Calculated properties

At the rVV10 level, Cu2Bi2PNCl2 (R3m) (at 1.5 GPa) shows a density of states within about 0.2 eV of the Fermi level of 0.657 states/eV per atom.

At the DFT (PBE) level, MnNbO4 (Cmmm) (remark: not the ground state) shows a largest spin moment on one atom of 3.371 μB.

According to DFT (PBE), TaHfC2 (P4/mmm) has a density of states within about 0.2 eV of the Fermi level of 0.266 states/eV per atom and a mean Fermi velocity of 8.059 10⁵ m/s.

According to DFT-LDA, C54 TiSi2 (Fddd) (+1.2% uniaxial strain along [100]) has a density of states within about 0.2 eV of the Fermi level of 0.357 states/eV per atom, an energy relative to the unstrained cell of 1.704 meV/atom and a uniaxial stress, positive in tension of 3.776 GPa.

According to HSE06 hybrid DFT, Ga4P3As (Amm2) has a computed smallest direct gap of 2.064 eV.

At the GFN1-xTB (tight binding) level, Ag (Fm-3m) shows a bulk modulus of 113 GPa. Experiment gives it a bulk modulus of 101 GPa (fcc, 298 K).

At the rev-vdW-DF2 level, B2NAs (P-6m2) shows a computed band gap of 0.00 eV.

At the DFT (PBEsol) level, Co2PdFe (P21/m) (-2.25% biaxial strain in the (001) plane) shows a computed band gap of 0.00 eV.

At the PET-MAD-S 1.6 (machine-learned potential) level, defect chalcopyrite ZnIn2Te4 (-1.6% biaxial strain in the (001) plane) shows a volume of 33.6 Å³/atom.

At the DFT-LDA level, Zr5C3Si2 (R-3m) (at 6 GPa) shows a lattice constant a of 3.245 Å, a lattice constant c of 47.67 Å, a density of 6.284 g/cm³, a mean distance to the nearest neighbour of 2.356 Å, a shortest distance from C to its first shell of neighbours of 2.228 Å and a longest distance from C to its first shell of neighbours of 2.321 Å.

At the PET-MAD-S 1.6 (machine-learned potential) level, GeHf2N4 (I-42d) shows an energy of formation of -1.26 eV/atom.

At the PBE+D3 level, LaLuO3 (C2/m) (-1.5% uniaxial strain along [010]) shows a computed band gap of 3.79 eV. When unstrained LaLuO3 (perovskite, Pnma) is measured, the optical gap is 5.6 eV.

At the DFT-LDA level, MoWO5 (I4mm) (on the lattice of TiWO5) shows a mean distance to the nearest neighbour of 1.850 Å and a mean distance from the Mo site to its 5 nearest neighbours of 1.858 Å.

At the DFT (PBEsol) level, rutile TiO2 (P4_2/mnm) shows a lowest optical phonon at the zone centre (negative if imaginary) of 89.37 cm⁻¹.

At the SCAN level, CoNi2TiAl4 (Pmmm) shows a density of states within about 0.2 eV of the Fermi level of 0.640 states/eV per atom.

At the DFT (PBE) level, ordered W0.5Mo0.5N (P-3m1) shows a density of states within about 0.2 eV of the Fermi level of 0.454 states/eV per atom and a mean Fermi velocity of 7.194 10⁵ m/s.

At the DFT (PBEsol) level, Hg3Sb (Pmmm) shows a volume of 24.4 Å³/atom.

According to DFT (PBEsol), Pd4S5F3 (Imm2) (remark: doubtful: it includes the strain energy of another functional's geometry) has an energy of formation of -0.34 eV/atom.

At the DFT (PBEsol) level, Sn2CdSeTe2 (P3m1) shows a lowest optical phonon at the zone centre (negative if imaginary) of 56.43 cm⁻¹.

According to PW91, AgInAsCl (I212121) (remark: doubtful: it includes the strain energy of another functional's geometry) has an energy of formation of -0.31 eV/atom.

According to PET-OMAD-S (machine-learned potential), ordered In0.5Ga0.25Al0.25Sb (Pm) (+1.6% biaxial strain in the (100) plane) has an energy relative to the unstrained cell of 2.909 meV/atom and a mean in-plane stress, positive in tension of 0.902 GPa.

At the DFT (PBEsol) level, skutterudite IrSb3 (+1.6% uniaxial strain along [111]) shows a volume of 25.1 Å³/atom. As measured, unstrained IrSb3 (Im-3) has a volume of 24.76 Å³/atom (diffraction).

At the RPBE level, LiAl (Fd-3m) (on the lattice of LiGa) shows a density of states within about 0.2 eV of the Fermi level of 0.179 states/eV per atom and a mean Fermi velocity of 5.385 10⁵ m/s.

At the r2SCAN meta-GGA level, Na4CuPdF8 (P-1) (+1.6% biaxial strain in the (100) plane) shows a net moment of 0.07 μB/atom.